{"compound": "monoclinic Sc11RhW12O48", "space_group": "P2/m, No. 10", "method": "r2SCAN+U", "volume [Å³ per atom]": 11.6}
{"compound": "rhombohedral Sb8S3", "space_group": "R-3m, No. 166", "system": "(01-15) surface plane", "method": "r2SCAN+rVV10", "work function [eV]": 4.46}
{"compound": "tetragonal MgVO2", "space_group": "I41/amd, No. 141", "system": "neutral vanadium vacancy (Vac_V), V-rich conditions", "method": "r2SCAN+U", "formation energy [eV]": 0.75}
{"compound": "tetragonal SrMg8Al4", "space_group": "I4/mmm, No. 139", "system": "(001) surface plane", "method": "r2SCAN", "surface energy [J/m²]": 0.80}
{"compound": "orthorhombic BaPd4B", "space_group": "Pnma, No. 62", "system": "(011) surface plane", "method": "r2SCAN", "surface energy [J/m²]": 1.04}
{"compound": "trigonal SrGaGe2", "space_group": "P-3m1, No. 164", "method": "r2SCAN", "net magnetic moment [μB per atom]": 0.00}
{"compound": "Ti5InAl4", "space_group": "P4/mmm", "method": "r2SCAN", "volume [Å³ per atom]": 16.6}
{"compound": "monoclinic Ga(NO2)(NO3)4", "space_group": "C2, No. 5", "method": "r2SCAN+rVV10", "volume [Å³ per atom]": 12.2, "experimental value": "volume 12.78 Å³/atom (173 K, diffraction)"}
{"compound": "α-Ta5Si3", "system": "(102) surface plane", "method": "r2SCAN", "work function [eV]": 4.29}
{"compound": "Cs3(SeH)Se", "space_group": "P21/c", "system": "(001) surface", "method": "r2SCAN+rVV10", "surface energy [J/m²]": 0.26}
{"compound": "Ho3Co4Ga4", "space_group": "I-43m", "system": "(411) surface, no spin", "method": "r2SCAN", "surface energy [J/m²]": 1.71}
{"compound": "tetragonal La2MgSi2", "space_group": "P4/mbm, No. 127", "system": "(201) surface plane", "method": "r2SCAN", "surface energy [J/m²]": 1.05}
{"compound": "orthorhombic Cs2SnP2", "space_group": "Ibam, No. 72", "method": "r2SCAN", "formation energy [eV per atom]": -0.51}
{"compound": "orthorhombic La3Mg4Sn4", "space_group": "Immm, No. 71", "system": "(121) surface plane", "method": "r2SCAN", "adsorption energy of whole NH3 in r2SCAN [eV]": -0.99}
{"compound": "monoclinic Cd2Ge2As3P", "space_group": "C2, No. 5", "method": "HSE06", "calculated band gap [eV]": 0.82}
{"compound": "orthorhombic K2ZnTiO4", "space_group": "Pca21, No. 29", "method": "the study of doping limits (r2SCAN, against HSE06's band edges)", "n-type doping limit below the conduction-band bottom [eV]": 1.11}
{"compound": "tetragonal Ga4GeSb2Se", "space_group": "I-42m, No. 121", "system": "start: r²SCAN", "method": "G0W0 from r2SCAN", "least direct gap by G0W0 from r2SCAN [eV]": 0.83, "excess of the least direct gap over the band gap by G0W0 from r2SCAN [eV]": 0.00}
{"compound": "orthorhombic MgF2", "space_group": "Pbca, No. 61", "method": "r2SCAN", "bulk modulus [GPa]": 97, "experimental value": "MgF2 (P42/mnm): bulk modulus 102 GPa (298 K)"}
{"compound": "orthorhombic Mg(SH)I", "space_group": "Pmn21, No. 31", "system": "spin polarisation off", "method": "r2SCAN+rVV10", "calculated least direct gap [eV]": 3.81}
{"compound": "PdSc8In7F48", "space_group": "P-1", "method": "r2SCAN", "bulk modulus [GPa]": 14}
{"compound": "orthorhombic Ho2GeSi", "space_group": "Amm2, No. 38", "method": "r2SCAN", "remark": "4f levels left out", "calculated band gap [eV]": 0.00}
{"compound": "orthorhombic Nb3Al", "space_group": "Cmcm, No. 63", "method": "r2SCAN", "density [g/cm³]": 7.27, "energy above competing phases [meV/atom]": 31, "cohesive energy [eV/atom]": 5.94, "states at Fermi level [per eV per atom]": 0.48, "experimental value": "Nb3Al (A15, Pm-3n): density 7.3 g/cm³"}
{"compound": "rhombohedral Pt3Te8", "space_group": "R-3, No. 148", "system": "(10-11) surface plane", "method": "r2SCAN+rVV10", "surface energy [J/m²]": 0.53}
{"compound": "tetragonal MgZn4Te5", "space_group": "I-4, No. 82", "system": "(312) surface plane, atoms: as cut", "method": "band alignment in G0W0 (on r2SCAN's bands)", "ionisation energy by G0W0 [eV]": 5.98, "electron affinity by G0W0 [eV]": 3.14}